We ran r2SCAN meta-GGA on ordered Sc0.5Ga0.5N in R-3m (at the lattice parameters of InGaN2) (remark: without LO-TO splitting) and found that its highest zone-center phonon is 611 cm-1. When Te2SbAsCl2 in Cm is calculated with PET-MAD-S 1.6+D3(BJ) (machine-learned potential) (remark: without LO-TO splitting), the highest zone-center phonon is 247 cm-1. When intermetallic Hf3Nb3Ir2 in Pmm2 is calculated with PET-OMat-S (machine-learned potential) (remark: without LO-TO splitting), the highest zone-center phonon is 291 cm-1. When PbTaNO2 in P4mm is calculated with SevenNet-l3i5 (machine-learned potential) (remark: without LO-TO splitting), the highest zone-center phonon is 777 cm-1. We ran PET-MAD-S 1.6 (machine-learned potential) on ordered BeAg2Si0.5Ge0.5S4 in Amm2 (remark: without LO-TO splitting) and found that its highest zone-center phonon is 582 cm-1. When Pb3Sn3SSe5 in P3m1 is calculated with PET-OMat-S (machine-learned potential) (remark: without LO-TO splitting), the highest zone-center phonon is 195 cm-1. We ran MACE-MPA-0 (machine-learned potential) on the gadolinium scandium oxide GdScO3 in P63/mmc (remark: without LO-TO splitting) and found that its highest zone-center phonon is 625 cm-1. In the lab, GdScO3 (Pnma) shows a highest zone-centre phonon of 669 cm⁻¹ (single crystal, polarized Raman scattering at room temperature). We ran PET-MAD-S 1.6 (machine-learned potential) on Hg2PoTe in P4/mmm (uniaxial strain ε = +3% along [110]) (remark: without LO-TO splitting) and found that its highest zone-center phonon is 117 cm-1. We ran PET-OMat-S (machine-learned potential) on MgZn5SeTe5 in P3m1 (remark: without LO-TO splitting) and found that its highest zone-center phonon is 258 cm-1. We ran HSE06 hybrid DFT on TiW2Al2 in P4/mbm (remark: without LO-TO splitting) and found that its highest zone-center phonon is 534 cm-1. When ordered Cs0.5Rb0.5CaBi in P4mm is calculated with DFT (PBEsol) (remark: without LO-TO splitting), the highest zone-center phonon is 184 cm-1. When Si4Ge3Sn in Pmm2 (+4.5% biaxial strain in the (010) plane, other dimensions held) is calculated with DFT (PBEsol) (remark: without LO-TO splitting), the highest zone-center phonon is 364 cm-1. We ran DFT (PBEsol) on the hafnium titanium nitride HfTi2N3 in P21/m (remark: without LO-TO splitting) and found that its highest zone-center phonon is 611 cm-1. When ordered Hf0.2Ti0.8N in I4/mmm is calculated with DFT (PBEsol) (remark: without LO-TO splitting), the highest zone-center phonon is 635 cm-1. We ran PET-MAD-S 1.6 (machine-learned potential) on BaSCl in C2/m (remark: without LO-TO splitting) and found that its highest zone-center phonon is 458 cm-1. When HgCdSTe in R3m (+2% biaxial strain in the (0001) plane, other dimensions held) is calculated with DFT (PBEsol) (remark: without LO-TO splitting), the highest zone-center phonon is 247 cm-1.